DFT results

compound & space group & measured & functional & atomic volume [A^3/atom] \\
\hline
Pd3VTe8 & C2/m & - & r²SCAN+rVV10 & 25 \\
Ba3NiSb2O9 & P63mc & volume 14.15 Å³/atom (diffraction) & r²SCAN+U & 14 \\
LiAgCu2O2 & Ibam & - & r²SCAN & 12 \\
Na3Ca2TcO6 & C2/m & - & r²SCAN & 13 \\
Ti5NbIn4 & P4/mmm, no. 123 & - & r²SCAN & 19 \\
CaCoAgP & P4/nmm & - & r²SCAN & 18 \\
K2SrCu(NO2)6 & Fmmm & volume 13.56 Å³/atom (diffraction) & r²SCAN+U & 13 \\
Sc3MoN4 & P2/c, no. 13 & - & r²SCAN & 11 \\
ordered VW2.5Mo0.5 & Pbam, no. 55 & - & r²SCAN & 15 \\
Hf10C9 & C2/c, no. 15 & - & r²SCAN & 13 \\
SrLaBi2S6 & P21/c, no. 14 & - & r²SCAN+rVV10 & 25 \\
Sc5Pd2Pt5 & C2/m, no. 12 & - & r²SCAN & 17 \\
CsNaMgTe2 & C2/m, no. 12 & - & r²SCAN+rVV10 & 38 \\
MnFe6Al & Cmmm, no. 65 & - & r²SCAN & 12 \\
AcFePH & P4/nmm & - & r²SCAN & 17 \\
Fe5Ir & P4/mmm, no. 123 & - & r²SCAN & 12 \\
TlNpTiCl6 & P-31c, no. 163 & - & r²SCAN+U & 32 \\
Mg2RhZn & Pm, no. 6 & - & r²SCAN & 16 \\
Ba2PtNpO6 & C2/m, no. 12 & - & r²SCAN+U & 16 \\
Sr2ScAlSe5 & Cmc21 & - & r²SCAN+rVV10 & 26 \\
Li2PbIrO6 & R3, no. 146 & - & r²SCAN & 11 \\
CeV2Al20 & Fd-3m, no. 227 & volume 16.77 Å³/atom (298 K, diffraction) & r²SCAN & 16 \\
La6SnSb & P4/mmm & - & r²SCAN & 32 \\
Zr2TaFe5B2 & P4/mbm, no. 127 & - & r²SCAN & 12 \\
KSr2AcSe4 & P2/m, no. 10 & - & r²SCAN+rVV10 & 32 \\
Fe14CoAl & Cmmm, no. 65 & - & r²SCAN & 12 \\
YScMn2Si2C & Cm, no. 8 & - & r²SCAN & 15 \\
Ti6CON & P42nm, no. 102 & - & r²SCAN & 12 \\
Fr2InAmI6 & Fm-3m, no. 225 & - & r²SCAN+rVV10 & 48 \\
LiUCl5 & C2/c, no. 15 & - & r²SCAN+U & 31 \\
Pd4Bi3 & I4/mmm, no. 139 & - & r²SCAN & 20 \\
Sr6Si2NBr & Fm-3m, no. 225 & - & r²SCAN+rVV10 & 31 \\